With DFT (PBE), we obtain for ordered Ge0.5Si0.5O2 [Cmmm] ((001) plane strained biaxially by -0.8%) (remark: without LO-TO splitting) a top zone-centre optical mode of 861 cm-1.
Calculations on Li4Au2GePb [R3m] with PET-OMAD-S (machine-learned potential) (remark: without LO-TO splitting) yield a top zone-centre optical mode of 361 cm-1.
Calculations on SrPbZr2O6 [Amm2] with MACE-MPA-0+D3(BJ) (machine-learned potential) (remark: without LO-TO splitting) yield a top zone-centre optical mode of 742 cm-1.
With SevenNet-0 (machine-learned potential), we obtain for PbSO3 [P21/m] (remark: without LO-TO splitting) a top zone-centre optical mode of 849 cm-1. Experimentally, it has a highest zone-centre phonon of 935 cm⁻¹ (Raman).
With DFT-LDA, we obtain for 4H-Ge [P63/mmc] ((10-10) plane strained biaxially by +3%) (remark: without LO-TO splitting) a top zone-centre optical mode of 284 cm-1. Measurements on unstrained Ge (Fd-3m) find a highest zone-centre phonon of 301 cm⁻¹ (Raman spectroscopy).
Calculations on MgCdZnSe3 [P3m1] with SevenNet-l3i5 (machine-learned potential) (remark: without LO-TO splitting) yield a top zone-centre optical mode of 277 cm-1.
With PET-OMat-S (machine-learned potential), we obtain for In3P2Sb [Imm2] (remark: without LO-TO splitting) a top zone-centre optical mode of 300 cm-1. Experimentally, In3P2Sb (alloy, F-43m) has a highest zone-centre phonon of 295 cm⁻¹ (film, room-temperature Raman scattering).
Calculations on AlBNSb [Pmm2] with PET-OMat-S (machine-learned potential) (remark: without LO-TO splitting) yield a top zone-centre optical mode of 888 cm-1.
Calculations on ordered Hf0.5Ti0.5O2 [Pmc21] ((100) plane strained biaxially by +1.5%) with r2SCAN meta-GGA (remark: without LO-TO splitting) yield a top zone-centre optical mode of 961 cm-1.
Calculations on Ta2Mo2O11 [R-3m] with PBE+D3(BJ) (remark: without LO-TO splitting) yield a top zone-centre optical mode of 1027 cm-1.
With DFT-LDA, we obtain for a 2D sheet of GeSe (in-plane ε_xx = ε_yy = +3%) (remark: without LO-TO splitting) a top zone-centre optical mode of 246 cm-1.
With DFT (PBEsol), we obtain for AlAsO4 [I-4] (ε = -3% along [001], all other strain components zero) (remark: without LO-TO splitting) a top zone-centre optical mode of 942 cm-1.
Calculations on CaInGe [P-62m] with PET-OMAD-S (machine-learned potential) (remark: without LO-TO splitting) yield a top zone-centre optical mode of 190 cm-1.
With DFT (PBE), we obtain for Cs2SiBrI5 [I4mm] (remark: without LO-TO splitting) a top zone-centre optical mode of 302 cm-1.
With DFT (PBEsol), we obtain for LiZnP [F-43m] (+0.5% uniaxial strain along [001]) (remark: without LO-TO splitting) a top zone-centre optical mode of 379 cm-1. Experimentally, unstrained LiZnP (F-43m) has a highest zone-centre phonon of 363 cm⁻¹ (Raman scattering).
With DFT (PBEsol), we obtain for In2NP [Pmc21] (+2% [100] uniaxial strain) (remark: without LO-TO splitting) a top zone-centre optical mode of 511 cm-1.
Calculations on ZrSi [Cmmm] with DFT (PBE) (remark: without LO-TO splitting) yield a top zone-centre optical mode of 318 cm-1.
Calculations on Li5Sb [R32] with DFT (PBE) (remark: without LO-TO splitting) yield a top zone-centre optical mode of 372 cm-1.
Calculations on Se [P3121] with DFT (PBE) (remark: doubtful: it relaxed to a cell whose proportions differ from the given one's by over 8%; without LO-TO splitting) yield a top zone-centre optical mode of 221 cm-1. As measured, Se (P3121) has a highest zone-centre phonon of 236 cm⁻¹ (chain-structured selenium, powder, Raman spectroscopy).
With DFT (PBEsol), we obtain for LaSc2N3 [P-3m1] (remark: without LO-TO splitting) a top zone-centre optical mode of 577 cm-1.
Calculations on CaCu5-type SrCu5 [P6/mmm] (-3% (0001) biaxial strain, out-of-plane dimension fixed) with DFT (PBEsol) (remark: without LO-TO splitting) yield a top zone-centre optical mode of 279 cm-1.
With DFT-LDA, we obtain for In2AlP2Sb [I-4m2] (+1.5% biaxial strain in the (001) plane, other dimensions held) (remark: without LO-TO splitting) a top zone-centre optical mode of 367 cm-1.
With PET-OMAD-S (machine-learned potential), we obtain for Ga2NP [P3m1] (in the unit cell of Al2NP) (remark: without LO-TO splitting) a top zone-centre optical mode of 572 cm-1.
Calculations on Al4HfTiC5 [R3m] with MACE-MPA-0 (machine-learned potential) (remark: without LO-TO splitting) yield a top zone-centre optical mode of 720 cm-1.
With PET-OMat-S (machine-learned potential), we obtain for CSi3 [P3m1] (remark: without LO-TO splitting) a top zone-centre optical mode of 686 cm-1.
With revPBE, we obtain for hexagonal diamond Si [P63/mmc] ((0001) plane strained biaxially by -2.25%) (remark: without LO-TO splitting) a top zone-centre optical mode of 516 cm-1. As measured, unstrained Si (4-layer polytype, P63/mmc) has a highest zone-centre phonon of 516 cm⁻¹ (powder, Raman at room temperature).
Calculations on HfTe2 [P-3m1] with DFT-LDA (remark: without LO-TO splitting) yield a top zone-centre optical mode of 187 cm-1.
With SevenNet-l3i5 (machine-learned potential), we obtain for Bi3AlO6 [R3] (remark: without LO-TO splitting) a top zone-centre optical mode of 579 cm-1.
Calculations on Pt2Mo-type VNi2 [Immm] (+2% [100] uniaxial strain) with MEAM (force field) (remark: without LO-TO splitting) yield a top zone-centre optical mode of 399 cm-1.
Calculations on zinc-blende GaAs [F-43m] with GFN1-xTB (tight binding) (remark: without LO-TO splitting) yield a top zone-centre optical mode of 213 cm-1. In experiments on it, the highest zone-centre phonon is 269 cm⁻¹ (far-infrared ellipsometry).
Calculations on NbMoN2 [P-3m1] with PET-OMat-S (machine-learned potential) (remark: without LO-TO splitting) yield a top zone-centre optical mode of 506 cm-1.
With optB88-vdW, we obtain for 3R-MoSSe [R3m] (remark: without LO-TO splitting) a top zone-centre optical mode of 425 cm-1. In experiments on MoSSe (Janus 2H-type monolayer, P3m1), the highest zone-centre phonon is 441 cm⁻¹ (monolayer, 298 K, Raman).